Simulation summary

1. brownmillerite-type Ca2CoAlO5: r2SCAN+U volume 11.7 Å³/atom
2. FeSbTe (P21/c): r2SCAN+rVV10 volume 20.1 Å³/atom
3. NdAgAs2 (Pnma): r2SCAN volume 21.9 Å³/atom; vs measured: NdAgAs2 (Pmmn): volume 21.34 Å³/atom (diffraction)
4. NaLiFeO3 (Fdd2): r2SCAN+U volume 9.8 Å³/atom
5. CoMnAsO6 (P42nm): PBE volume 9.3 Å³/atom
6. La2O2Se (P-3m1): r2SCAN volume 20.8 Å³/atom; vs measured: volume 20.44 Å³/atom (diffraction)
7. CrB-type YSi (Cmcm): PBE volume 21.7 Å³/atom
8. Zn(OH)2·3H2O (P1): r2SCAN volume 7.6 Å³/atom
9. Sc2V3F15 (Pmm2): r2SCAN+U volume 15.8 Å³/atom
10. Mg3SbAs (P63mc): HSE06+D3 volume 25.2 Å³/atom
11. LaYSc2O6 (P21/m): PBE volume 13.0 Å³/atom
12. iron cobalt phosphide (FeCoP) (P42/mmc): r2SCAN volume 11.7 Å³/atom
13. NaB2AsO6 (P43212): r2SCAN volume 9.9 Å³/atom
14. cesium potassium cadmium iodide (CsK2CdI5) (I4/mcm): r2SCAN+rVV10 volume 41.8 Å³/atom
15. MnTcBr4Cl2 (C2): r2SCAN+U volume 28.8 Å³/atom
16. BeP2O6 (P43212): r2SCAN volume 11.7 Å³/atom; vs measured: BeP2O6 (P21/c): volume 11.51 Å³/atom (diffraction)